Simulation summary

formula; space group; system; method; result; observed
HfSSe; P3m1; +0.5% biaxial strain in the (0001) plane; PBE+D3(BJ); "a 3.678 Å; unit-cell parameter c 5.901 Å; volumetric mass density 6.955 g/cc; avg. NN distance rNN 2.587 Å; minimum distance from Hf to its nearest neighbors 2.543 Å; largest Hf–ligand distance in the first coordination shell 2.675 Å"; -
InS; R3m; -; PBE+D3+SOC; computed bandgap energy 0.79 eV; InS (Pnnm): band gap = 1.9 eV (single crystal, 300 K, optical measurements)
InAl2P3; P3m1, trigonal; lattice parameters set to InAl2As3 values; PET-OMAD-S (machine-learned potential); bulk modulus B0 47 GPa; -
Na6Fe5Ag2O10; P1, triclinic; -; PBE+U; "a 5.773 Å; b lattice parameter 8.309 Å; unit-cell parameter c 8.326 Å"; -
RuIn2; Fddd, orthorhombic; -; r²SCAN; bulk modulus B0 130 GPa; -
InZnSiN3; Cc, monoclinic; -; HSE06@PBE; computed bandgap energy 2.84 eV; -
ZrPCl; P3m1, trigonal; biaxially strained by -1.2% in the (0001) plane; r²SCAN+rVV10; "strain energy 2.971 meV per atom; mean biaxial stress (tension positive) -1.603 GPa"; -
Hf2ZrNbO8; Amm2; +1% biaxial strain in the (010) plane; PBEsol; "strain energy 1.711 meV per atom; mean biaxial stress (tension positive) 2.873 GPa"; -
Ti2MoCN2; P-3m1, trigonal; +2.4% [1-100] uniaxial strain, lateral dimensions fixed; r²SCAN; "avg. NN distance rNN 2.134 Å; minimum distance from N to its nearest neighbors 2.119 Å; largest N–ligand distance in the first coordination shell 2.284 Å"; -
NaYBi6; P4/mmm, tetragonal; +2.25% [001] uniaxial strain, lateral dimensions fixed; PBEsol; "avg. NN distance rNN 3.407 Å; minimum distance from Na to its nearest neighbors 3.407 Å; largest Na–ligand distance in the first coordination shell 3.529 Å"; -
Tl2InI3; Cmmm, orthorhombic; under 3 GPa pressure; MACE-MPA-0 (machine-learned potential); mean atomic volume 34.3 Å3/atom; -
alpha-quartz SiO2; -; -; GW (G0W0@PBE); computed lowest direct bandgap 9.199 eV; SiO2 (P42/mnm): optical gap = 8.75 eV (single crystal, 290 K, optical absorption threshold)